Formula  Space group  Theory  Cell volume per atom [Å3/atom]  expt.
Fe8Co7Ni intermetallic  P4/mmm  PBE  11.5  -
potassium silver iodide K2AgI3  P-3m1  PET-MAD-S 1.6 (machine-learned potential)  38.0  K2AgI3 (Pnma): volume = 38.52 Å³/atom (diffraction)
gallium arsenide GaAs  -  bond-order (force field)  22.7  volume = 22.59 Å³/atom (diffraction)
hcp Al  P63/mmc  PET-OMAD-S (machine-learned potential)  16.3  Al (Fm-3m): volume = 16.41 Å³/atom (diffraction)